Within DFT-PBE, cubic Al4MgZnO8 (F-43m) (ε_biax = +1% in the (111) plane) is found to have a V/N of 9.9 Å^3/atom. Within DFT-PBE, InAlO3 (R3c) (remark: without LO-TO splitting) is found to have a highest-frequency Γ mode without LO–TO splitting of 656 1/cm. trigonal Ti2NbN3 (P-3m1) was studied in LAK, where its density of states within about 0.2 eV of the Fermi energy equals 0.440 states/eV per atom. YNi2Ga2C (I4/mmm) was studied in PET-OMat-S (machine-learned potential), where its lowest optical phonon frequency at Γ (imaginary shown as negative) equals 86.56 1/cm. orthorhombic ZrTi2Si2Ge (Cmmm) was studied in r2SCAN+rVV10, where its V/N equals 16.1 Å^3/atom. Within DFT-PBE, orthorhombic Ba3ZrSn2O9 (Cmmm) (ε_biax = -2.25% in the (001) plane, all other strains zero) is found to have a ⟨σ∥⟩ (tension positive) of -8.871 GPa. tetragonal TiCoAgAl (P4mm) was studied in EAM (force field) (remark: doubtful: it relaxed to a cell whose proportions differ from the given one's by over 8%), where its lowest optical phonon frequency at Γ (imaginary shown as negative) equals 90.00 1/cm. trigonal Sn2GeSi (P3m1) (+1% axial strain in the [0001] direction) was studied in DFT (LDA), where its V/N equals 27.5 Å^3/atom. In the lab, LaTaO4 (Cmc21) shows a volume of 13.70 Å³/atom (diffraction). tetragonal lanthanum tantalate (P-4m2) was studied in MACE-MPA-0 (machine-learned potential), where its V/N equals 12.6 Å^3/atom. monoclinic CrMo3O12 (Pm) was studied in rev-vdW-DF2, where its calculated Eg (direct) equals 1.346 eV. trigonal Sn2SiGe3 (P3m1) was studied in DFT-r2SCAN, where its formation energy per atom equals 0.10 eV/atom. hexagonal thallium bismuth sulfide (P6_3/mmc) (at the lattice parameters of TlInS2) was studied in DFT-r2SCAN, where its density of states within about 0.2 eV of the Fermi energy equals 0.018 states/eV per atom. orthorhombic VFeNi6 (Cmmm) was studied in DFT-PBEsol, where its formation energy per atom equals -0.16 eV/atom. Within rSCAN, monoclinic BAl5P6 (Cm) is found to have a directionally averaged hole effective mass (harmonic mean) of 0.419 m_e. Within vdW-DF-C09, Fe5Co2PdNi2 (P4/mmm) (+1.5% uniaxial strain along [001]) is found to have a density of states within about 0.2 eV of the Fermi energy of 1.195 states/eV per atom, a spin polarization near EF of -74.28 % and a maximum atom-resolved spin moment of 2.916 Bohr magnetons. tetragonal RuCoAl2 (P4/mmm) was studied in DFT (LDA), where its elastic stiffness coefficient c13 equals 152.9 GPa, its elastic stiffness coefficient c33 equals 361.2 GPa, its elastic stiffness coefficient c44 equals 137.2 GPa, its νH equals 0.263, its polycrystalline P-wave velocity equals 7.145 km s⁻¹ and its transverse wave speed cT in a polycrystalline solid equals 4.050 km s⁻¹.